First-principles data

r2SCAN+rVV10 gives Mg$_6$YSc$_3$Co$_4$ (Cm, monoclinic) a volume of 20 Å³/atom.
DFT-r2SCAN gives a thin film exposing the (100) face of ScAuAg (about 9 Å thick) a calculated band gap of 0.0 eV.
r2SCAN+rVV10 predicts that a neutral H vacancy in CoC6N6H3 (P-31m) (32-atom cell) has a calculated widest gap near the Fermi level of 4.122 eV and a calculated gap between filled and empty levels of 0.090 eV.
TM predicts that the (100) face of LaAuN (P4/nmm, tetragonal) (7.3 Å film) has a density of states within about 0.2 eV of the Fermi level of 0.249 states/eV per atom.
mBEEF gives ZnInNO (Pca2$_1$, orthorhombic) a median energy of the optical transitions of 5.403 eV.
DFT-r2SCAN predicts that a neutral Ni-on-Pt antisite (next to 3 In, 4 La, 1 Ni and 3 Pt) in La2Pt3NiIn2 (P3m1) (32-atom cell, from the pure elements) has a formation energy of 1.4 eV.
r2SCAN+D3(BJ)-ATM predicts that the point defect Sn$_{V}$ in scheelite-type LuVO$_4$ (1 in 4) has a calculated widest gap near the Fermi level of 2.728 eV and a calculated gap between filled and empty levels of 0.000 eV. Experiment gives undoped LuVO4 (I41/amd) a band gap of 3.79 eV (normal-incidence reflectance maximum).
DFT-r2SCAN gives the point defect Se$_{O}$ (next to 5 Li and 1 U) in Li$_4$UO$_5$ (I4/m, tetragonal) (1 in 20) a calculated widest gap near the Fermi level of 1.679 eV and a calculated gap between filled and empty levels of 1.679 eV.
DFT-r2SCAN predicts that LiAl3Cu12 (Im-3m) has a density of 7.365 g/cm³, a mean distance to the nearest neighbour of 2.565 Å, a lattice constant a of 7.265 Å, a mean distance from Li to its 12 nearest neighbours of 2.565 Å and a mean distance from Al to its 12 nearest neighbours of 2.570 Å.
DFT-r2SCAN gives the point defect Al$_{Zn}$ (site 2 of 2) in PtCu$_3$Zn$_4$ (Pmma, orthorhombic) (1 in 16) a substitution energy of -0.5 eV.
DFT-HSE06 gives the point defect Te$_{S}$ (next to 2 Nb and 1 Ta) in a sheet of HfTaNb$_2$S$_8$ (1 in 24) a density of states within about 0.4 eV of the Fermi level of 0.287 states/eV per atom.
HISS predicts that the (100) face of B11 TiAu (9.9 Å film) has a work function of 3.6 eV.